Q: What does PBEsol+SOC give for PdNi$_5$ in P-62m, No. 189 (at the lattice parameters of MnNi$_5$)?
A: The D(E) averaged from about 0.2 eV below to about 0.2 eV above E$_F$ is 1.857 states/eV per atom, the largest local spin magnetic moment μ$_{spin}$ is 0.660 μB and the largest orbital moment magnitude on any atom is 0.050 μB.

Q: What does r2SCAN meta-GGA give for Zr2Ti2W3N7 in R3m?
A: The V/N is 10.5 Å^3/atom.

Task: estimate the HSE06 hybrid DFT result for Ag$_8$Li in P-3m1, No. 164.
Answer: D(E) averaged from about 0.2 eV below to about 0.2 eV above E$_F$ 0.236 states/eV per atom

Q: What does vdW-DF2 give for SnZnSe2 in P3m1 (at 4 GPa)?
A: The V/N is 27.9 Å^3/atom.

Task: estimate the r2SCAN+SOC result for Nb$_6$AgPd$_3$ in Amm2, No. 38.
Answer: V/N 17.0 Å^3/atom

Q: What does optB88-vdW give for TaRh in P4/nmm, No. 129?
A: The D(E) averaged from about 0.2 eV below to about 0.2 eV above E$_F$ is 0.886 states/eV per atom and the average band velocity magnitude at E$_F$ is 3.841 10⁵ m/s.

Task: estimate the DFT (PBEsol) result for Ag2ClI in P3m1 (+1.5% uniaxial strain along [11-20], other dimensions held).
Answer: avg. NN distance r$_{NN}$ 2.630 angstrom, minimum distance from Ag to its nearest neighbors 2.563 angstrom and first-shell Ag bond distance (max.) 2.788 angstrom

Q: What does r2SCAN meta-GGA give for Hf$_2$Sn in P6$_3$/mmc, No. 194?
A: The formation energy from the elements is -0.32 eV/atom.

Task: estimate the PET-MAD-S 1.6 (machine-learned potential) result for Ag$_2$CdSiSTe$_3$ in Cm, No. 8.
Answer: formation energy from the elements -0.30 eV/atom

Task: estimate the DFT-LDA result for Ta in Im-3m (+1% biaxial strain in the (111) plane).
Answer: V/N 17.3 Å^3/atom
Measurements on unstrained Ta (Im-3m) find a volume of 18.06 Å³/atom (diffraction).

Q: What does SevenNet-l3i5 (machine-learned potential) give for CsRbLa$_2$O$_4$ in P-6m2, No. 187?
A: The formation energy from the elements is -2.61 eV/atom.

Task: estimate the r2SCAN meta-GGA result for La$_2$NOCl in P3m1, No. 156 (at the lattice parameters of Ac$_2$NOCl).
Answer: theoretical energy band gap 2.73 eV